Calculated properties

compound & space group & system & functional & result & measured \\
\hline
trigonal In$_2$S$_3$ & - & - & r2SCAN+rVV10 & K$_0$ 41 GPa & In2S3 (I41/amd): bulk modulus = 63 GPa (powder, high-pressure X-ray diffraction) \\
hexagonal GaLaZn & P6$_3$/mmc & compare: structure & LDA & V$_0$ (LDA) 21.70 Å³/atom; LDA formation energy -0.519 eV atom⁻¹ & - \\
Sr3Ti3O8 & P4/mmm & - & r²SCAN & atomic volume 12.7 Å³/atom & - \\
tetragonal C$_2$Mg & P4$_2$/mnm & - & r²SCAN & total magnetic moment per atom 0.00 μB/atom & - \\